Formula; Symmetry; System; measured; Theory; Computed minimum vertical band gap [eV]
ordered AlSe0.75S0.25; Cm; -; -; r2SCAN+rVV10; 1.806
Hf2SnSiO8; I-4m2; +2% biaxial strain in the (001) plane, other dimensions held; -; PBE0@PBE; 5.906
ScIn2GaO6; P-6m2; -; -; GW (G₀W₀@PBE); 2.982
ordered Sn0.5Si4.5C; P3; -2% biaxial strain in the (0001) plane; -; HSE06@PBE; 1.620
Sc4AlGaN6; C2/m; +2.4% biaxial strain in the (001) plane, other dimensions held; -; PBEsol0; 3.350
BiPO4 (bismuth(III) phosphate); Cmcm; +2.25% biaxial strain in the (010) plane; -; HSE06@PBE; 5.548
1T-tin(IV) selenide; P-3m1; +2.4% biaxial strain in the (0001) plane, other dimensions held; unstrained SnSe2 (CdI2 type, P-3m1): smallest direct gap 1.62 eV (single crystal, 300 K, forbidden direct transitions, optical absorption edge); GW (G₀W₀@PBE); 0.899
ordered InSe0.5S0.5; -; two-dimensional (2D) nanosheet, -1.2% biaxial strain in its plane; -; HSE06@PBE; 2.750
InAlAsSb; Pmm2; -0.75% biaxial strain in the (100) plane; -; GW (G₀W₀@PBEsol); 0.587
anatase TiO2; I41/amd; +2% biaxial strain in the (001) plane, other dimensions held; unstrained TiO2 (anatase, I41/amd): smallest direct gap 3.5 eV; GGA-PBEsol; 2.297
ordered GaTe0.5Se0.5; R3m; -; GaTe0.5Se0.5 (alloy, monoclinic, C2/m): band gap 1.8 eV (nanostructure, photoluminescence); HSE03; 0.806
pyrite-type CdSe2; -; -; -; HSE06@PBE; 1.603
ordered GeS0.5Se0.5; -; two-dimensional (2D) nanosheet, +2% biaxial strain in its plane; -; HSEsol; 1.653
ordered CdS0.25Se0.75; P3m1; -; -; r2SCANh; 1.694
BaSnO3 (barium tin oxide); Cmmm; on the lattice of PbSnO3; unstrained BaSnO3 (Pm-3m): smallest direct gap 3.5 eV (single crystal, onset of direct absorption, approximate, ellipsometry); PBE0@PBE; 3.386
KLiBi2O6; R32; -; -; PBE0@PBE; 1.536
rock-salt lithium chloride; -; -; band gap 9.4 eV; GGA-PBE; 6.552
ordered GaP0.5As0.5; P3m1; +4.5% biaxial strain in the (0001) plane, other dimensions held; GaP0.5As0.5 (alloy, F-43m): smallest direct gap 2.04 eV (polycrystal, 1e+17 carriers per cm³, 300 K, electroreflectance); HSE06@PBE; 0.916
ZrGeSiS6; P2; -; -; GGA-PBE; 1.411
InSc3N4; P-6m2; -; -; GGA-PBE; 1.183
NaAgCl2; Amm2; -; -; PBE+D4; 2.162
Cs2Sn2Cl3Br3; Pmmm; -; CsSnCl1.5Br1.5 (alloy, Pm-3m): band gap 2.26 eV (diffuse reflectance); PW91; 0.571
SnO2; C2/m; -; SnO2 (P42/mnm): band gap 3.47 eV (298 K); HSE; 2.466
MgCd2SSe2; Imm2; -3.6% biaxial strain in the (001) plane; -; AM05; 1.209
Mg5ZnO6; P31m; at 10 GPa; -; HSE06@PBE; 5.045
LiCaBi; F-43m; -; -; GW (G₀W₀@PBE); 2.407
NaBaZrNbO6; F-43m; -; -; optB88-vdW; 2.210
ordered Ga0.5Al0.5N; R3m; at 0.5 GPa; -; GGA-PBE; 2.542
TlI-type tin(II) sulfide; -; +2.4% uniaxial strain along [001], other dimensions held; unstrained SnS (orthorhombic, Pnma): smallest direct gap 1.3 eV; HSE06@PBE; 1.101
BaCdN2C2S2Cl2; Pm; on the lattice of BaPbN2C2S2Cl2; -; HSE06@PBE; 2.915
GeHf3O8; C2; -; -; r2SCAN+rVV10; 4.979
SnSi4C5; P3m1; -; -; HSE; 3.195